compound	space group	system	theory	calculated E_gap [eV]	expt.
SeOF2	P21/m	at 2 GPa	sX-LDA	5.26	-
Ba₃Y₄O₉	R-3	with the lattice vectors of Ba₃In₄O₉	r2SCAN+rVV10	4.46	unstrained Ba3Y4O9 (R3): band gap = 5.59 eV (powder, diffuse reflectance)
CrTiAs₂	P-3m1	with the lattice vectors of CrHfAs₂	HSE06	0.00	-
Rb₂TeS₂F₄	C2/m	-	HSE06	2.73	-
BaPbTe₂	R-3m	-	HSE06	2.23	-
Li₃Ga	Fm-3m	-3.6% biaxial (110) strain at constant perpendicular cell length	HSEsol	0.00	-
calcite-type MgCO₃	-	-	HSE06	7.07	-
alpha-CuInSe₂	-	-	PBEsol+D3(BJ)+U	0.00	band gap = 1.0 eV
tetragonal SrRuO₃	I4/mcm	+1% equibiaxial strain in (110)	HSE06	0.00	unstrained SrRuO3 (Pnma): band gap = 0 eV (a metal, no gap)
Cs₆OS₂	P-3m1	-	LDA	1.74	-
TaMoPtNi	Pmmm	-	TM	0.00	-
SrAs₂S₄	P1	-	evGW0@r2SCAN	2.73	-